At the DD-r²SCANH level, a neutral Zn vacancy (site 2 of 3) in MgZn3S3Te in Pm (32-atom cell) shows a calculated widest gap near the Fermi level of 2.460 eV and a calculated gap between filled and empty levels of 0.000 eV. At the HSE06 level, the neutral La self-interstitial (La_{i}) in Sr2LaNbN4 in Pmn21 (32-atom supercell) shows a calculated widest gap near the Fermi level of 1.671 eV, a calculated gap between filled and empty levels of 0.202 eV, a net spin moment of the cell of 3 μB and a largest spin moment on one atom of 0.104 μB. According to HSE06, KTaO3 in Cmmm has a calculated widest gap near the Fermi level of 3.582 eV and a calculated gap between filled and empty levels of 3.582 eV. In experiments on KTaO3 (Pm-3m), the band gap is 3.6 eV (powder, diffuse reflectance absorption spectroscopy). At the BEEF-vdW level, NbOBrI2 in C2 shows a calculated widest gap near the Fermi level of 1.103 eV and a calculated gap between filled and empty levels of 1.103 eV. At the HSE06 level, a neutral vacant vanadium site (Va_{V}) in SrBiVO5 in P-1 (32-atom supercell) shows a calculated widest gap near the Fermi level of 2.496 eV, a calculated gap between filled and empty levels of 2.496 eV, a net spin moment of the cell of 1 μB and a largest spin moment on one atom of 0.329 μB. At the HSE06 level, Lu at the Zr position (Lu_{Zr}) (site 2 of 2) in Zr3Ni4Bi2Sb2 in Fmm2 (substitution level 1/9) shows a calculated widest gap near the Fermi level of 0.413 eV and a calculated gap between filled and empty levels of 0.000 eV. At the HSE06 level, a neutral I vacancy in Ag4Br3I in I-42m (32-atom cell) (remark: doubtful: the moment doesn't fit the electron count, so bands are partly filled on this k-mesh) shows a calculated widest gap near the Fermi level of 1.486 eV, a calculated gap between filled and empty levels of 0.000 eV, a net spin moment of the cell of 0.500 μB and a largest spin moment on one atom of 0.025 μB. As measured, undoped AgBr0.75I0.25 (alloy, Fm-3m) has a band gap of 2.45 eV (4.2 K, analysis of the indirect optical absorption edge). At the LDA level, Zn substituting for Ga (next to 4 As) in Ga5As4Sb in I-4 (1 in 20) shows a calculated widest gap near the Fermi level of 0.214 eV and a calculated gap between filled and empty levels of 0.000 eV. At the r²SCAN level, Sn at the Si position (Sn_{Si}) in ilmenite-type ZnSiO3 in R-3 (7.14% Sn-doped) (remark: doubtful: the cell isn't fully relaxed) shows a calculated widest gap near the Fermi level of 4.332 eV and a calculated gap between filled and empty levels of 4.332 eV. At the LDA level, Zn at the Al position (Zn_{Al}) (site 3 of 4) in Al6PAs5 in Cm (substitution level 1/18) shows a calculated widest gap near the Fermi level of 1.317 eV and a calculated gap between filled and empty levels of 0.000 eV. According to HSE06, Rh at the Ni position (Rh_{Ni}) in Ba3NiO4 in R-3c (substitution level 1/4) (remark: doubtful: the moment doesn't fit the electron count, so bands are partly filled on this k-mesh) has a calculated widest gap near the Fermi level of 2.047 eV, a calculated gap between filled and empty levels of 0.000 eV, a net spin moment of the cell of 6 μB and a largest spin moment on one atom of 1.521 μB. According to M06-SX, S at the O position (S_{O}) (10-fold site) in alpha-SrUO4 (6.25% S-doped) has a calculated widest gap near the Fermi level of 3.663 eV and a calculated gap between filled and empty levels of 3.663 eV. According to r²SCAN, neutral Li in an interstitial position (Li_{i}) in Cd2HgZn3S6 in P3m1 (36-atom supercell) has a calculated widest gap near the Fermi level of 1.389 eV and a calculated gap between filled and empty levels of 0.000 eV. At the PBEsol level, Cd at the La position (Cd_{La}) in rhombohedral perovskite LaGaO3 (substitution level 1/8) shows a calculated widest gap near the Fermi level of 3.346 eV and a calculated gap between filled and empty levels of 0.000 eV. As measured, undoped LaGaO3 (orthorhombic perovskite, Pnma) has a band gap of 4.4 eV. According to DSH, a neutral Fe interstitial in FeSb4 in C2221 (30-atom cell) has a calculated widest gap near the Fermi level of 0.221 eV and a calculated gap between filled and empty levels of 0.000 eV. According to B3PW91, S at the As position (S_{As}) in Li4SrAs2 in R-3m (substitution level 1/14) has a calculated widest gap near the Fermi level of 1.168 eV and a largest spin moment on one atom of 0.023 μB. According to HSE06, Ru substituting for Nb in fergusonite LuNbO4 in C2/c (12.5% Ru) has a calculated widest gap near the Fermi level of 2.160 eV, a calculated gap between filled and empty levels of 2.160 eV, a net spin moment of the cell of 1 μB and a largest spin moment on one atom of 0.557 μB. According to HSEsol, the neutral Al self-interstitial (Al_{i}) in Mg3Al2Se6 in R3 (33-atom supercell) (remark: doubtful: a missing or small moment may come from starting with too little spin, or none) has a calculated widest gap near the Fermi level of 1.411 eV, a calculated gap between filled and empty levels of 0.000 eV, a net spin moment of the cell of 0.000 μB and a largest spin moment on one atom of 0.000 μB. According to r²SCAN0, HfTiS3Se in P-1 (remark: doubtful: a reported test of magnetic order or of stability may not show what is said of it) has a calculated widest gap near the Fermi level of 1.479 eV and a calculated gap between filled and empty levels of 1.479 eV. At the PBEsol level, Hf2GeSiO8 in Cmm2 shows a calculated widest gap near the Fermi level of 2.739 eV and a calculated gap between filled and empty levels of 2.739 eV. At the HSE06 level, Ca at the Na position (Ca_{Na}) in NaAg2BiBr6 in R3 (substitution level 1/4) shows a calculated widest gap near the Fermi level of 2.894 eV, a net spin moment of the cell of 1 μB and a largest spin moment on one atom of 0.145 μB. According to GFN1-xTB (tight binding), Ge5Si in P21 has a calculated widest gap near the Fermi level of 0.611 eV and a calculated gap between filled and empty levels of 0.611 eV. At the HSE06 level, W2SnS4Se2 in P1 shows a calculated widest gap near the Fermi level of 0.820 eV and a calculated gap between filled and empty levels of 0.820 eV. At the r²SCAN+rVV10 level, Mn at the Si position (Mn_{Si}) in chalcopyrite ZnSiP2 (substitution level 1/10) shows a calculated widest gap near the Fermi level of 0.655 eV and a calculated gap between filled and empty levels of 0.000 eV. Measurements on ZnSiP2 (chalcopyrite, I-42d) find a band gap of 2.1 eV (earlier experiments on single crystals). At the RS-DDH level, a neutral Ta-on-Na antisite defect (Ta_{Na}) in NaBi2TaO6 in R3 (40-atom supercell) shows a calculated widest gap near the Fermi level of 1.564 eV, a calculated gap between filled and empty levels of 1.495 eV, a net spin moment of the cell of 2 μB and a largest spin moment on one atom of 0.975 μB. At the r²SCAN level, Sn at the Bi position (Sn_{Bi}) in Ca2BiSbO6 in R3 (substitution level 1/4) shows a calculated widest gap near the Fermi level of 1.484 eV and a calculated gap between filled and empty levels of 0.381 eV. At the PBEsol0 level, N at the As position (N_{As}) in Al3PAsSb in C222 (25% N-doped) shows a calculated widest gap near the Fermi level of 1.367 eV and a calculated gap between filled and empty levels of 1.367 eV. At the LDA level, S substituting for O in zircon-type ScVO4 in I41/amd (1 in 24) shows a calculated widest gap near the Fermi level of 1.885 eV and a calculated gap between filled and empty levels of 1.885 eV. In the lab, undoped ScVO4 (I41/amd) shows an optical gap of 3.49 eV (77 K, lowest band of the luminescence excitation spectrum). According to HISS, As at the S position (As_{S}) (site 2 of 2) in a sheet of Mo3S2Se4 (16.7% As-doped) has a calculated widest gap near the Fermi level of 1.333 eV, a calculated gap between filled and empty levels of 0.508 eV, a net spin moment of the cell of 1 μB and a largest spin moment on one atom of 0.203 μB. According to PBEsol, Lu substituting for Y in orthorhombic LaYO3 in Pnma (1 in 8) has a calculated widest gap near the Fermi level of 4.306 eV and a calculated gap between filled and empty levels of 4.306 eV. According to evGW@r²SCAN, SiO2 in Pmma has a calculated widest gap near the Fermi level of 9.586 eV and a calculated gap between filled and empty levels of 9.586 eV. Experimentally, SiO2 (amorphous, fused silica) has a band gap of 9.0 eV (298 K). At the PBEsol level, Se substituting for P (6-fold site) in Ca3Al2P4 in C2/c (1 in 16) shows a calculated widest gap near the Fermi level of 1.077 eV and a calculated gap between filled and empty levels of 0.000 eV.